Computed values

At the GGA-PBE level, L21 VMn2Al (110) (4.1 Å thick film) (remark: doubtful) shows a work function of 4.52 eV.
At the SevenNet-l3i5 (machine-learned potential) level, tetragonal VAu4 (110) in #87 (9.2 Å thick film) shows an E_surf of 0.82 J/m².
At the SevenNet-l3i5 (machine-learned potential) level, orthorhombic PdNiSi2 (110) in #25 (4.6 Å thick film) shows an E_surf of 0.89 J/m².
According to HSE06@PBE, Ge2SiN4 in P21/m has a calculated bandgap of 4.25 eV.
At the GGA-PBE level, tetragonal Hf3ZrO8 in #115 shows an a of 3.597 Å and a length of lattice vector c of 10.48 Å.
According to GGA-PBEsol, rhombohedral TaNbCN (11-20) in #166 (6.3 Å thick film) has a mean nearest-neighbour distance of 2.088 Å, a slab thickness between the outermost nuclei of 4.748 Å and a minimum atomic pair distance r_min of 2.048 Å.
According to r²SCAN, the (11-20) surface of CuAl in R-3m (4.1 Å film) has a mean nearest-neighbour distance of 2.542 Å, a slab thickness between the outermost nuclei of 2.837 Å and a minimum atomic pair distance r_min of 2.480 Å.
Experimentally, PbTiO3 (P4mm) has a volume of 12.62 Å³/atom (298 K, diffraction). At the SevenNet-0 (machine-learned potential) level, tetragonal perovskite PbTiO3 shows a volume of 14.3 Å^3/atom.
At the WC level, monoclinic GaAl3Sb3As in #6 (remark: doubtful: it includes the strain energy of another functional's geometry) shows a mixing energy relative to GaAl3Sb4 and GaAl3As4 in the Pm structure of 18.47 meV per atom.
At the PBE+D3(BJ) level, 2H-TaS2 shows a DOS within ~0.2 eV of EF of 0.738 states/eV per atom.
According to RPBE, a neutral N vacancy (site 1 of 4) in GeSi2N4 in P21/m (28-atom cell) has a calculated maximum bandgap in the neighbourhood of the Fermi energy of 1.259 eV and a calculated HOMO-LUMO gap of 0.000 eV.
According to PW91, monoclinic Ga3AlAs4 (010) in #8 (10.2 Å thick film) (remark: doubtful: it includes the strain energy of another functional's geometry) has an E_surf of 0.62 J/m².
At the HSE level, rhombohedral SnGeTe2 in #160 shows a calculated maximum bandgap in the neighbourhood of the Fermi energy of 0.438 eV and a calculated HOMO-LUMO gap of 0.438 eV.
According to GGA-PBEsol, monoclinic TaGaAs (001) in #5 (4.5 Å thick film) has a calculated bandgap of 0.00 eV.
At the GGA-PBEsol level, MnP-type CrP (100) (8.0 Å thick film) (remark: doubtful) shows a calculated bandgap of 0.00 eV.
According to PET-OMat-S (machine-learned potential), the (10-10) surface of Ta2NbN3 in P-62m (13.5 Å film) has an E_surf of 2.81 J/m².
Experiment gives CdTe (cubic, F-43m) an electron affinity of 4.28 eV. According to GGA-PBEsol, hexagonal CdTe (10-10) (15.8 Å thick film) has an EA of 4.15 eV.
At the GGA-PBE level, Bi substituting for Te in Pt2S2SeTe in Pm (1 in 8) (remark: doubtful: the average over energy may be far from the value at the Fermi level itself, and can even change the other way) shows a DOS within ~0.4 eV of EF of 0.231 states/eV per atom.
At the GGA-PBEsol level, the (11-20) surface of Ga2AlP2Sb in P3m1 (6.0 Å film) shows an E_surf of 0.72 J/m².
According to GGA-PBE, rhombohedral In3Ga2P2As3 (11-20) in #160 (6.3 Å thick film) has a mean nearest-neighbour distance of 2.494 Å, a slab thickness between the outermost nuclei of 4.936 Å and a minimum atomic pair distance r_min of 2.341 Å.
According to GGA-PBE, orthorhombic WMoSi4 (110) in #67 (7.9 Å thick film) has a mean nearest-neighbour distance of 2.475 Å, a slab thickness between the outermost nuclei of 7.394 Å and a minimum atomic pair distance r_min of 2.358 Å.
In the lab, undoped As2S3 (monoclinic alpha (orpiment), P21/c) shows a band gap of 2.7 eV (optical absorption). According to rVV10, Se at the As position (6-fold site) in monoclinic As2S3 in #12 (sublattice concentration 1/12) has a calculated maximum bandgap in the neighbourhood of the Fermi energy of 0.591 eV and a calculated HOMO-LUMO gap of 0.000 eV.
According to GGA-PBEsol, cubic ZnCdIn4O8 in #216 (remark: doubtful) has an orientationally averaged electronic relative permittivity εr,∞ of 4.928 and a directionally averaged long-wavelength refractive index of 2.220.
At the GGA-PBE level, the (11-20) surface of PbSnSTe in R3m (8.6 Å film) shows an EA of 3.53 eV.